We ran HSE06 on La$_{5}$Ag$_{4}$Sn (P4/mmm, #123) (+1.12% shear strain between [110] and [001]) and found that its theoretical energy band gap is 0.0 eV. When MgRh$_{4}$CoGa$_{2}$ (P4/mmm, #123) is calculated with r2SCAN, the theoretical energy band gap is 0.0 eV. When Zn$_{5}$SeTe$_{4}$ (I$\bar{4}$, #82) (on the lattice of Zn5STe4) is calculated with evGW0@r2SCAN, the theoretical energy band gap is 2.6 eV. We ran HSE06 on HgO (Pm$\bar{3}$m, #221) (on the lattice of CdO) and found that its theoretical energy band gap is 0.0 eV. In the lab, unstrained HgO (Pnma) shows a band gap of 2.21 eV (300 K). We ran HSE06 on Mg$_{6}$TiO$_{8}$ (Fm$\bar{3}$m, #225) (+1% uniaxial strain along [001]) and found that its theoretical energy band gap is 5.5 eV. When ScNbN2 (P63/mmc) is calculated with PBEsol, the theoretical energy band gap is 0.0 eV. We ran rVV10 on C2H2N4O12 (P21/c) (-1.2% biaxial strain in the (010) plane) and found that its theoretical energy band gap is 3.7 eV. We ran rMS-RPBEl on beta-Cr$_{2}$N (P$\bar{3}$1m, #162) (-2.4% uniaxial strain along [0001], other dimensions held) and found that its theoretical energy band gap is 0.0 eV. In the lab, unstrained Cr2N (P-31m) shows a band gap of 0 eV (metallic, no gap). We ran HSEsol on FeCo$_{2}$Ni$_{9}$ (P4/mmm, #123) (at 4 GPa) and found that its theoretical energy band gap is 0.0 eV. When CsMnRuO$_{6}$ (P$\bar{3}$1m, #162) is calculated with HSE06, the theoretical energy band gap is 0.0 eV. We ran LDA on HfRh$_{6}$Sn (P4/mmm, #123) and found that its theoretical energy band gap is 0.0 eV. When ZrCo$_{2}$Zn (Fm$\bar{3}$m, #225) is calculated with PBEsol+DMFT, the theoretical energy band gap is 0.0 eV. We ran HSE03 on NiAl$_{3}$ (P6$_{3}$/mmc, #194) and found that its theoretical energy band gap is 0.0 eV. In the lab, NiAl3 (Pnma) shows a band gap of 0 eV (metallic, no gap). When PdAgZnAl (F$\bar{4}$3m, #216) is calculated with r2SCAN+SOC, the theoretical energy band gap is 0.0 eV. When RhCo$_{2}$ (Fd$\bar{3}$m, #227) is calculated with r2SCAN, the theoretical energy band gap is 0.0 eV. When CaPdAg (Imma, #74) is calculated with HSE06, the theoretical energy band gap is 0.0 eV. When Ba$_{6}$Zn$_{2}$HgIn$_{3}$ (Immm, #71) is calculated with r2SCAN, the theoretical energy band gap is 0.0 eV. When TiB4 (Immm) is calculated with r2SCAN, the theoretical energy band gap is 0.0 eV. When RhZn$_{2}$Ga (P2$_{1}$/m, #11) (+0.5% biaxial strain in the (001) plane) is calculated with r2SCAN, the theoretical energy band gap is 0.0 eV. When As2SO5 (Cm) (at 5 GPa) is calculated with PBEsol (remark: doubtful: it relaxed to a cell whose proportions differ from the given one's by over 8%), the theoretical energy band gap is 2.2 eV. When Mg2ZnO3 (P21/m) is calculated with r2SCAN0, the theoretical energy band gap is 4.9 eV. We ran HSE06 on beta-SnSe (Cmcm, #63) (at 1 GPa) and found that its theoretical energy band gap is 0.4 eV. Measurements on SnSe (Pnma) at ambient pressure find a band gap of 0.85 eV (300 K, infrared absorption edge). We ran HSE06 on HfAuZn$_{4}$ (P6/mmm, #191) (-2.4% uniaxial strain along [0001]) and found that its theoretical energy band gap is 0.0 eV. We ran HSEsol+SOC on Ir$_{8}$Ni (I4/mmm, #139) (+1.5% uniaxial strain along [100], other dimensions held) and found that its theoretical energy band gap is 0.0 eV. When AlGaSSe$_{2}$ (Cm, #8) (Cm order with 71% unlike pairs) is calculated with HSE06, the theoretical energy band gap is 2.9 eV. When SiH$_{8}$ (I$\bar{4}$m2, #119) is calculated with GW (G0W0 from r2SCAN), the theoretical energy band gap is 11.5 eV. When YCl$_{3}$ (P6$_{3}$/m, #176) is calculated with evGW0@r2SCAN, the theoretical energy band gap is 6.8 eV. We ran HSE06 on Ca2AlNbO6 (Fm-3m) (on the lattice of Sr2AlNbO6) and found that its theoretical energy band gap is 4.5 eV. When w-InN (+2.25% biaxial strain in the (0001) plane, other dimensions held) is calculated with PBE0 (remark: doubtful: the step to a band edge, which was taken from another method's bands, may not hold here), the theoretical energy band gap is 1.0 eV. In experiments on unstrained InN (P63mc), the band gap is 0.7 eV (approximate). We ran HSE06 on CrP$_{2}$Se$_{6}$ (R3, #146) (+3% biaxial strain in the (0001) plane) and found that its theoretical energy band gap is 0.0 eV. When Cs$_{2}$Cu$_{2}$ZrTe$_{4}$ (P2, #3) (C222 order with 50% unlike pairs) is calculated with PBEsol (remark: doubtful: it relaxed to a cell whose proportions differ from the given one's by over 8%), the theoretical energy band gap is 0.7 eV. We ran HSE06 on NpSi (P2$_{1}$/m, #11) (+4.5% biaxial strain in the (100) plane, other dimensions held) and found that its theoretical energy band gap is 0.0 eV.